According to rVV10, C9H8INO2S (space group No. 2) (at 1.5 GPa) has a lowest zone-center optical phonon frequency (negative if imaginary) of 45.85 1/cm.
At the PET-MAD-S 1.6+D3(BJ) (machine-learned potential) level, Sn2TiS4Se2 (space group P3m1) shows a lowest zone-center optical phonon frequency (negative if imaginary) of 22.02 1/cm.
At the vdW-DF2 level, ordered SnSe1.25S0.75 (space group No. 6) shows a lowest zone-center optical phonon frequency (negative if imaginary) of 19.13 1/cm.
At the MACE-MPA-0 (machine-learned potential) level, C15 ZrCo2 (space group Fd-3m) (+1% biaxial strain in the (001) plane) shows a lowest zone-center optical phonon frequency (negative if imaginary) of 102.4 1/cm.
At the DFT (PBEsol) level, Al5BNP3As2 (space group Pm) shows a lowest zone-center optical phonon frequency (negative if imaginary) of 66.29 1/cm.
According to SevenNet-0 (machine-learned potential), NbRbCs2OF5 (space group No. 107) has a lowest zone-center optical phonon frequency (negative if imaginary) of 13.02 1/cm.
According to EAM (force field), MoTi3 (space group No. 74) (remark: doubtful: it relaxed to a cell whose proportions differ from the given one's by over 8%) has a lowest zone-center optical phonon frequency (negative if imaginary) of 56.58 1/cm.
According to DFT-LDA, Na2AgCl3 (space group No. 164) has a lowest zone-center optical phonon frequency (negative if imaginary) of 80.75 1/cm.
According to DFT (PBEsol), BN (space group F-43m) (-1% biaxial strain in the (111) plane) has a lowest zone-center optical phonon frequency (negative if imaginary) of 1051 1/cm, a mean electronic dielectric constant ε∞ of 4.615, an orientationally averaged refractive index in the long-wavelength limit of 2.148 and a birefringence n∥ − n⊥ relative to the optic axis of 0.016. Measurements on unstrained BN (F-43m) find an electronic permittivity of 4.46. Measurements on unstrained BN (cubic, F-43m) find a refractive index of 2.11 (at 500 nm, 298 K). Measurements on unstrained BN (hexagonal layered (hBN), P63/mmc) find a size of the birefringence of 0.9 (single crystal, at 250 nm, optically negative, imaging spectroscopic ellipsometry).
At the MACE-MPA-0+D3(BJ) (machine-learned potential) level, Ca2CrTaO6 (space group C2/m) shows a lowest zone-center optical phonon frequency (negative if imaginary) of 79.40 1/cm.
According to PET-OMat-S (machine-learned potential), Ti4WC2N3 (space group R3m) has a lowest zone-center optical phonon frequency (negative if imaginary) of 93.20 1/cm.
At the SevenNet-l3i5 (machine-learned potential) level, Cr5Ge (space group No. 65) shows a lowest zone-center optical phonon frequency (negative if imaginary) of 122.6 1/cm.
At the PET-OMAD-S (machine-learned potential) level, La4SbP2Te (space group No. 10) shows a lowest zone-center optical phonon frequency (negative if imaginary) of 53.70 1/cm.
At the DFT-LDA level, ordered AlAs0.5Sb0.5 (space group No. 160) shows a lowest zone-center optical phonon frequency (negative if imaginary) of 45.44 1/cm.
At the MACE-MPA-0 (machine-learned potential) level, Pd4Zr3Sb2As2 (space group No. 121) shows a lowest zone-center optical phonon frequency (negative if imaginary) of 61.30 1/cm.
According to SevenNet-l3i5 (machine-learned potential), GaCoNiV (space group No. 216) has a lowest zone-center optical phonon frequency (negative if imaginary) of 79.54 1/cm.